Computed values

| crystal | symmetry | case | method | remark | atomic volume [Å3/atom] | measured |
|---|---|---|---|---|---|---|
| ZrOsCoGa | F-43m | - | SCAN | - | 15 | - |
| rhombohedral MnAl2PbO6 | R3 | - | PBEsol | not the ground state | 10 | - |
| monoclinic Ni4Sn3Sb | Cm | - | r2SCAN | - | 17 | - |
| brannerite-type zinc metavanadate | - | - | PBEsol | - | 11 | ZnV2O6 (C2): volume = 11.07 Å³/atom (diffraction) |
| trigonal SrHfP2O8 | P-3 | - | PBEsol | - | 14 | - |
| PbTe | Pm-3m | - | r2SCAN | - | 32 | PbTe (Fm-3m): volume = 33.61 Å³/atom (298 K, diffraction) |
| tetragonal ordered Ba0.5Sr0.5Se0.75Te0.25 | I4/mmm | at 4 GPa | PBEsol | - | 32 | - |
| tetragonal Lu4CuIn3 | P4/mmm | +1.6% biaxial strain parallel to (001) | PBEsol | - | 23 | - |
| Ca2LaInSi | I4mm | - | rVV10 | - | 30 | - |
| Zn5Se4Te | R3m | - | SevenNet-0 (machine-learned potential) | - | 25 | - |
| tetragonal ordered IrRhZnAl0.75Ga0.25 | P-42m | - | HSE06 | - | 13 | - |
| monoclinic Ag9Cu3Sn4 | Pm | -1.5% biaxial strain parallel to (010) | PBEsol | - | 17 | - |
| orthorhombic Cr3B4 | Immm | at 4 GPa | PET-OMat-S (machine-learned potential) | - | 8 | Cr3B4 (Immm) at ambient pressure: volume = 8.20 Å³/atom (diffraction) |
| Cr3Co7 | C2/m | - | r2SCAN | doubtful: a missing or small moment may come from starting with too little spin, or none | 10 | - |
| SnS | P21/m | - | rev-vdW-DF2 | - | 24 | SnS (Pnma): volume = 24.19 Å³/atom (diffraction) |
| rhombohedral ordered In0.25Ga0.75Sb0.75As0.25 | R3m | uniaxially strained by -1% along [11-20] | PET-OMat-S (machine-learned potential) | - | 30 | - |